Computed values

formula	space group	system	functional	remark	result	lab value
tetragonal NaInI4 (sodium tetraiodoindate)	I-4, no. 82	-	SCAN+rVV10	-	atomic volume 45.4 Å³ per atom	NaInI4 (P21/c): volume 42.34 Å³/atom (diffraction)
monoclinic Ag4C2S3O3	Pm, no. 6	-	PBEsol	-	ΔHf -0.34 eV per atom	-
cubic NiZrF6	Fm-3m, no. 225	+1.5% biaxial strain in (001), no Poisson relaxation	PBE0-1/3	-	calculated Eg 8.95 eV	-
NaCl-type tin antimonide	-	-	PBEsol	-	density ρ 7.081 g/cc; average nearest-neighbor distance ⟨dNN⟩ 3.044 Å; a 6.087 Å; avg. NN distance at the Sn site (3 neighbors) 3.044 Å	density 6.94 g/cm³ (B1), a = 6.13 Å (NaCl type)
orthorhombic BeCd2S2Se	Imm2, no. 44	-	r2SCAN+D3(BJ)	doubtful: it includes the strain energy of another functional's geometry	ΔHf -0.82 eV per atom	-
Nb8Al	Fmmm	-	SevenNet-l3i5 (machine-learned potential)	-	G_VRH 18.79 GPa; Hill Young's modulus EH 54.38 GPa; ν_VRH 0.447; longitudinal sound velocity vl (polycrystalline) 5.011 km s⁻¹; polycrystalline shear wave velocity 1.549 km s⁻¹; Debye temperature from elastic wave velocities 199.9 K	-
tetragonal Pd5SiP	P4/mmm, no. 123	lattice parameters set to Ni5SiP values	HSE12	-	calculated Eg 0.00 eV	-
monoclinic CdZn4Al2	C2/m, no. 12	-	PBEsol	doubtful	near-Fermi-level density of states (DOS, window half-width ≈ 0.2 eV) 0.330 states/eV per atom	-
rhombohedral RbAu3Si	R3m, no. 160	+1% (11-20) biaxial strain	HSE06	-	lowest zone-centre optic mode frequency (negative when imaginary) 43.26 1/cm	-
tetragonal Pt8Ga	I4/mmm, no. 139	-	PBEsol	-	atomic volume 14.9 Å³ per atom	-
V3Ru	Pm-3n	-	HSE06	-	near-Fermi-level density of states (DOS, window half-width ≈ 0.2 eV) 0.522 states/eV per atom	-
cubic Nd3InN	Pm-3m, no. 221	-	PBEsol	-	near-Fermi-level density of states (DOS, window half-width ≈ 0.2 eV) 6.083 states/eV per atom; spin polarization P close to the Fermi level 88.35 %; largest atomic spin magnetic moment 3.128 μ_B	-
tetragonal CdHg2SnTe4	I-4, no. 82	-	MACE-MPA-0 (machine-learned potential)	-	atomic volume 40.0 Å³ per atom	-
rhombohedral LaCo	R-3m, no. 166	-	PBEsol	-	lowest zone-centre optic mode frequency (negative when imaginary) 33.17 1/cm	-
orthorhombic Hf2NbN	Cmmm, no. 65	-	HSE06	-	lowest zone-centre optic mode frequency (negative when imaginary) 116.5 1/cm	-
hexagonal Co3N (tricobalt nitride)	P6_322, no. 182	-	PET-OMat-S (machine-learned potential)	-	lowest zone-centre optic mode frequency (negative when imaginary) 136.3 1/cm	-